First-principles data

Crystal; Symmetry; System; Functional; Remark; Result; measured
PdPtGeSi; P4mm, tetragonal; -; SevenNet-l3i5 (machine-learned potential); doubtful: it relaxed to a cell whose proportions differ from the given one's by over 8%; "shear modulus (Hill average) 19.93 GPa; Young's modulus (Hill average) 57.18 GPa; Poisson's ratio (Hill average) 0.434; longitudinal speed of sound in a polycrystal 4.005 km/s; transverse speed of sound in a polycrystal 1.365 km/s; elastic Debye temperature 184.9 K"; -
platinum rhenium sulfide (PtReS4); P2/m, monoclinic; -; PBE; -; density of states within about 0.2 eV of the Fermi level 0.545 states/eV per atom; -
Li2Ga2SSe3; P3m1; -; PBE+D3(BJ); -; energy of formation -0.61 eV per atom; -
ordered Ge0.5Si0.5O2; Cmmm, orthorhombic; biaxially strained by +1% in the (001) plane; PBEsol; -; calculated smallest direct gap 2.773 eV; -
LaTe; P63/mmc; -; PET-MAD-S 1.6 (machine-learned potential); -; volume 35.0 Å³ per atom; LaTe (Fm-3m): volume 33.32 Å³/atom (diffraction)
cobalt iridium silicide (Co3IrSi8); Cmmm, orthorhombic; -; PBE; -; density of states within about 0.4 eV of the Fermi level 0.334 states/eV per atom; -
hafnium oxide (HfO2); Pca21, orthorhombic; -; PBE0; -; calculated smallest direct gap 7.031 eV; HfO2 (monoclinic, P21/c): smallest direct gap 5.61 eV (powder, 300 K, diffuse reflectance)
SrZrO3; R3m; -; LAK; -; volume 14.6 Å³ per atom; SrZrO3 (Pnma): volume 13.79 Å³/atom (diffraction)
ordered MoS0.5Se1.5; -; two-dimensional structure, biaxial in-plane strain ε = +1.5%; Stillinger-Weber (force field); -; lowest optical phonon at the zone centre (negative if imaginary) 123.2 cm⁻¹; -
tungsten nickel phosphide (WNiP2); P-3m1, trigonal; -; TPSS; doubtful; mean Fermi velocity 4.997 10⁵ m/s; -
HfTiN2; P4/mmm; -; PBEsol; -; energy of formation -1.93 eV per atom; -
orthorhombic CaTiO3; -; -; r2SCAN0; -; calculated smallest direct gap 4.961 eV; smallest direct gap 3.5 eV (orthorhombic perovskite, Gamma-Gamma, approximate)
Ti-Ni-Zn compound TiNiZn2; Fm-3m, cubic; -; PBE; -; "density of states within about 0.2 eV of the Fermi level 0.542 states/eV per atom; mean Fermi velocity 2.795 10⁵ m/s"; -
Au-Co-In compound AuCo4In3; P-6m2, hexagonal; -; PBE; -; "density of states within about 0.2 eV of the Fermi level 1.093 states/eV per atom; spin polarisation near the Fermi level -65.43 %; largest spin moment on one atom 1.862 μB"; -
NbMoAl10; R-3; -3% uniaxial strain along [0001]; PBEsol; -; volume 15.4 Å³ per atom; -
barium aluminum zirconium oxide (BaAl2ZrO6); P4/mmm, tetragonal; -; MACE-MPA-0+D3(BJ) (machine-learned potential); -; bulk modulus 183 GPa; -
BaSnTi2O6; Amm2; -; PBEsol; -; "density 5.701 g/cm³; mean distance to the nearest neighbour 2.000 Å; lattice constant a 3.893 Å; lattice constant b 7.794 Å; lattice constant c 8.595 Å; mean distance from the Sn site to its 12 nearest neighbours 2.846 Å"; -
barium tin titanium oxide (Ba2SnTiO6); P4/mmm, tetragonal; applied [100]–[001] shear of +4.5%; PBE; -; "hole mass (harmonic mean over directions) 1.125 m_e; energy relative to the unstrained cell 9.104 meV/atom; shear stress 4.665 GPa"; -
palladium aluminum silicide (PdAl2Si2); P-3m1, trigonal; -; r2SCAN; -; density of states within about 0.2 eV of the Fermi level 0.286 states/eV per atom; -
InGa5Te5Se; -; two-dimensional structure, biaxial in-plane strain ε = +1.5%; PBEsol; doubtful; ionization potential 5.30 eV; -
Pt-Ni-Cu-Al compound PtNiCu2Al4; Pmmm, orthorhombic; (001) plane strained biaxially by +2%, remaining dimensions unchanged; MACE-MPA-0 (machine-learned potential); doubtful: it relaxed to a cell whose proportions differ from the given one's by over 8%; "energy relative to the unstrained cell 9.374 meV/atom; mean in-plane stress, positive in tension 5.345 GPa"; -
RbSnBr2I; P4/mmm; -; GW (G₀W₀@PBE); -; calculated smallest direct gap 0.878 eV; -
tantalum tungsten sulfide (TaWS4); P-6m2, hexagonal; -; SevenNet-0 (machine-learned potential); doubtful: it includes the strain energy of another functional's geometry; energy of formation -0.92 eV per atom; -
Rb2GeS3; C2/m, monoclinic; (100) plane strained biaxially by +1%, remaining dimensions unchanged; PBE0@PBE; -; calculated band gap 4.05 eV; -
tantalum niobium nitride (TaNb2N3); P-6m2, hexagonal; biaxially strained by +1.5% in the (0001) plane; PET-OMat-S (machine-learned potential); -; "energy relative to the unstrained cell 10.82 meV/atom; mean in-plane stress, positive in tension 10.14 GPa"; -
ScCoNiSi3; I4/mmm; -; PBE; -; volume 14.3 Å³ per atom; -
EuGeN2; P3m1, trigonal; -; PBEsol; -; "lattice constant a 3.472 Å; lattice constant c 5.885 Å; density 6.827 g/cm³; mean distance to the nearest neighbour 1.988 Å; shortest distance from N to its first shell of neighbours 1.809 Å; longest distance from N to its first shell of neighbours 2.080 Å"; -
ZnGeN2; P21/c, monoclinic; -; PBE; -; calculated smallest direct gap 1.489 eV; ZnGeN2 (Pna21): band gap 3.4 eV (direct)
ordered Mg0.5Zn0.5O; R-3m, rhombohedral; biaxially strained by -1.2% in the (0001) plane; rigid-ion Morse (force field); -; "energy relative to the unstrained cell 3.185 meV/atom; mean in-plane stress, positive in tension -4.674 GPa"; -
Li2TaSbO6; C2/m, monoclinic; -; PET-OMat-S (machine-learned potential); without LO-TO splitting; top optical phonon 760 cm⁻¹; -
sodium lanthanum titanium oxide (NaLaTi2O6); Amm2, orthorhombic; constrained to the NaLaHf2O6 lattice; PBEsol; -; mean electron mass 2.24 electron masses; -
Pd-Ni-Sn compound PdNiSn2; P21/m, monoclinic; -; PBEsol; -; volume 17.7 Å³ per atom; -